First-principles data

DFT-r2SCAN run on YTaN2O (Ima2) finished: polycrystalline transverse sound velocity = 3.516 km/s, Debye temperature from elastic wave velocities = 505.1 K
DFT-HSE06 run on MoNa3O3F3 (R3), -4.5% biaxial strain in the (0001) plane, other dimensions held finished: theoretical band gap = 5.70 eV
DFT-PBEsol run on AlGaInSb3 (Cc) finished: frequency of the lowest Γ-point optical mode (negative values denote imaginary frequencies) = 37.39 1/cm
DFT-HSE06 run on PbSrC4N4S4 (C2), on the lattice of BaPbC4N4S4 finished: theoretical min. direct gap = 4.027 eV
r²SCAN+rVV10 run on Zr2GeN (P63/mmc) finished: volume = 15.8 Å³/atom
PBEsol+SOC run on In2Ni9Sb (P-3m1) finished: net magnetization = 0.05 μB/atom
DFT-PBEsol run on GaRe5 (Cmmm) finished: DOS near E_F (about ±0.2 eV) = 0.964 states/eV per atom
DFT-PBEsol run on RbYO2 (P63/mmc) finished: incompressibility = 87 GPa
TM run on ZrCdAg2Te4 (I-42m) (remark: doubtful) finished: m_e* = 0.50 m₀
SCAN0 run on AlGaAsSb (Pmc21) finished: theoretical min. direct gap = 1.649 eV
DFT-PBEsol run on RuAsP (Pmn21) finished: theoretical min. direct gap = 0.904 eV
DFT (LDA) run on GaInPAs (P2221) finished: volume = 23.4 Å³/atom
DFT-PBEsol run on Pb3HgSTe3 (Amm2) finished: heat of formation = -0.31 eV atom⁻¹
rMGGAC run on CsNaPH (P3m1) finished: m_e* = 0.42 m₀
DFT-PBEsol run on LaYS2 (P4/mmm) finished: DOS near E_F (about ±0.2 eV) = 0.530 states/eV per atom, mean Fermi speed = 6.911 10⁵ m/s, G_H = 42.27 GPa, Hill-averaged Young's modulus = 110.5 GPa, elastic tensor component C11 = 149.0 GPa, elastic tensor component C12 = 110.7 GPa
PET-OMat-S (machine-learned potential) run on wurtzite zinc sulphide, +2.25% uniaxial strain along [1-100] finished: strain energy per atom = 3.006 meV per atom, axial stress under uniaxial loading (tensile positive) = 2.067 GPa
DFT-HSE06 run on ZnBe3Se4 (P-43m), +0.5% biaxial strain in the (110) plane finished: theoretical band gap = 3.56 eV
DFT-r2SCAN run on AlPtHf (P63/mmc) finished: DOS near E_F (about ±0.2 eV) = 0.738 states/eV per atom
PET-OMat-S (machine-learned potential) run on Cd4SSe3 (R3m), +2% biaxial strain in the (0001) plane finished: frequency of the lowest Γ-point optical mode (negative values denote imaginary frequencies) = 29.31 1/cm
Stillinger-Weber (force field) run on Zn5Se2Te3 (R3m) finished: frequency of the lowest Γ-point optical mode (negative values denote imaginary frequencies) = 35.52 1/cm
HSE12 run on Ni (nickel) (Pm-3n) finished: theoretical band gap = 0.00 eV [lab value: Ni (Fm-3m): band gap 0 eV (a metal, no gap)]
r²SCAN+D3(BJ) run on ZrHfSe2Te2 (P2/m) finished: frequency of the lowest Γ-point optical mode (negative values denote imaginary frequencies) = -61.30 1/cm
WC run on GaAlNa2Te4 (I-42m) finished: volume = 27.8 Å³/atom
DFT-HSE06 run on Ag2Pt3 (P-3m1) finished: frequency of the lowest Γ-point optical mode (negative values denote imaginary frequencies) = 31.70 1/cm
PET-OMAD-S (machine-learned potential) run on SnMg3Te4 (I-42m) (remark: without LO-TO splitting) finished: highest optical phonon frequency at Γ = 252 1/cm
rVV10 run on Pt2Ta2HfS10 (C2/m), +1.5% biaxial strain in the (100) plane finished: frequency of the lowest Γ-point optical mode (negative values denote imaginary frequencies) = 41.80 1/cm
DFT-HSE06 run on Ba4SiGeS4Se4 (Pm), -0.75% uniaxial strain along [010] finished: theoretical min. direct gap = 3.161 eV
DFT-PBEsol run on Al2CO (aluminum monoxycarbide) (I-42d), +1% uniaxial strain along [100] finished: frequency of the lowest Γ-point optical mode (negative values denote imaginary frequencies) = 263.6 1/cm, mean κ_lat (T = 300 K) = 42.01 W/(m·K), lattice thermal conductivity perpendicular to the c axis at 300 K = 39.94 W/(m·K), c-axis component of the lattice thermal conductivity tensor at 300 K = 46.15 W/(m·K), Tr(κ_L)/3 at 300 K with zero isotopic mass variance = 42.07 W/(m·K)
HISS run on rhombohedral arsenic tritelluride, -4.5% uniaxial strain along [0001], other dimensions held finished: theoretical band gap = 0.37 eV [lab value: unstrained As2Te3 (monoclinic, C2/m): band gap 1.0 eV (0 K)]
DFT-HSE06 run on TiKO3 (C2/m), on the lattice of KHfO3 finished: average distance from each atom to its closest neighbor = 1.901 angstrom, Ti-site bond length averaged over the 6 nearest neighbours = 2.074 angstrom
r²SCAN+rVV10 run on NbBaP2O8 (C2/m) finished: heat of formation = -2.81 eV atom⁻¹
PET-MAD-S 1.6 (machine-learned potential) run on Ga5N4Sb (R3m) finished: incompressibility = 98 GPa